Computed values

Q: What does r²SCAN give for Nb3TaN4 (space group P-6m2)?
A: The shear modulus is 235 GPa and the Young's modulus is 573 GPa.

Task: estimate the GGA-PBEsol result for Tc15VZr4MgSc3 (space group P3m1).
Answer: shear modulus 45 GPa and Young's modulus 125 GPa

Q: What does r²SCAN+rVV10 give for Al4Ni2ZrSi (space group I4/mmm)?
A: The shear modulus is 93 GPa and the Young's modulus is 228 GPa.

Task: estimate the r²SCAN result for ScNiAs (space group F-43m).
Answer: shear modulus 76 GPa and Young's modulus 189 GPa

Q: What does r²SCAN+rVV10 give for Td-MoTe2?
A: The shear modulus is 16 GPa and the Young's modulus is 42 GPa.

Task: estimate the r²SCAN result for LiAg2Sb (space group Pmmn).
Answer: shear modulus 27 GPa and Young's modulus 71 GPa

Task: estimate the r²SCAN result for Co2Er3Ge4 (space group C2/m).
Answer: shear modulus 62 GPa and Young's modulus 155 GPa

Q: What does r²SCAN give for InTl3Sb2Te2Se4 (space group P3m1)?
A: The shear modulus is 19 GPa and the Young's modulus is 50 GPa.

Task: estimate the r²SCAN result for Zr6N5 (space group I4/mmm).
Answer: shear modulus 102 GPa and Young's modulus 266 GPa

Q: What does r²SCAN+rVV10 give for MgLi2Se2 (space group P42/nmc)?
A: The shear modulus is 22 GPa and the Young's modulus is 56 GPa.

Task: estimate the r²SCAN result for ScZr3Ru4 (space group Im-3m).
Answer: shear modulus 89 GPa and Young's modulus 231 GPa

Q: What does r²SCAN+U give for Ti2Cu3LiO6 (space group P63/mcm)?
A: The shear modulus is 47 GPa and the Young's modulus is 125 GPa.

Task: estimate the r²SCAN+rVV10 result for Pt3MoSb12 (space group R-3).
Answer: shear modulus 54 GPa and Young's modulus 135 GPa

Q: What does r²SCAN give for YHfPd6 (space group Fm-3m)?
A: The shear modulus is 79 GPa and the Young's modulus is 206 GPa.

Task: estimate the r²SCAN+U result for ScFeBi2O6 (space group P21).
Answer: shear modulus 54 GPa and Young's modulus 136 GPa

Task: estimate the r²SCAN result for RhLu6N4 (space group I4/mmm).
Answer: shear modulus 97 GPa and Young's modulus 238 GPa

Q: What does r²SCAN+U give for Mn2PdO6 (space group P-31m)?
A: The shear modulus is 133 GPa and the Young's modulus is 334 GPa.

Task: estimate the GGA-PBEsol result for Y2Cu3Ga5 (space group P4mm).
Answer: shear modulus 45 GPa and Young's modulus 118 GPa

Task: estimate the r²SCAN result for Nb2CN (space group P63/mmc).
Answer: shear modulus 176 GPa and Young's modulus 443 GPa

Task: estimate the r²SCAN+D4 result for β-GaS (space group P63/mmc).
Answer: shear modulus 22 GPa and Young's modulus 54 GPa

Task: estimate the r²SCAN result for MgCu2O4 (space group Pca21).
Answer: shear modulus 58 GPa and Young's modulus 150 GPa

Q: What does GGA-PBEsol give for ScBa4O4 (space group I4/m)?
A: The shear modulus is 27 GPa and the Young's modulus is 68 GPa.

Task: estimate the r²SCAN result for Ta3Nb6H5O7 (space group P4/mmm).
Answer: shear modulus 110 GPa and Young's modulus 288 GPa

Q: What does r²SCAN give for NiSrH3 (space group P63/mmc)?
A: The shear modulus is 39 GPa and the Young's modulus is 96 GPa.

Task: estimate the r²SCAN result for BeLi16Cl18 (space group C222).
Answer: shear modulus 9 GPa and Young's modulus 25 GPa

Q: What does r²SCAN+U give for MoO3 (space group I4/m)?
A: The shear modulus is 46 GPa and the Young's modulus is 114 GPa.

Q: What does r²SCAN give for Mo2Ti2C3 (space group C2/m)?
A: The shear modulus is 157 GPa and the Young's modulus is 385 GPa.

Task: estimate the r²SCAN result for MnCaGe (space group Pnma).
Answer: shear modulus 46 GPa and Young's modulus 109 GPa

Q: What does r²SCAN give for Be2ZnSe2S (space group Imm2)?
A: The shear modulus is 49 GPa and the Young's modulus is 122 GPa.

Q: What does r²SCAN+rVV10 give for γ-GeTe (space group Pnma)?
A: The shear modulus is 32 GPa and the Young's modulus is 70 GPa.
In the lab, GeTe (R3m) shows a shear modulus of 20 GPa (resonant ultrasound spectroscopy at room temperature) and a Young's modulus of 50.9 GPa (resonant ultrasound spectroscopy at room temperature).

Task: estimate the r²SCAN result for PrNiSbO6 (space group P312).
Answer: shear modulus 68 GPa and Young's modulus 178 GPa

Task: estimate the r²SCAN result for TlBaLaSi3O9 (space group P-1).
Answer: shear modulus 23 GPa and Young's modulus 62 GPa